DFT results

Ba5Nb4O15 [P-3m1] by DFT (r2SCAN) -> a-axis length 5.811 angstrom, c-axis lattice parameter 11.82 angstrom; vs measured: a = 5.795, c = 11.788 Å (293 K, powder X-ray diffraction)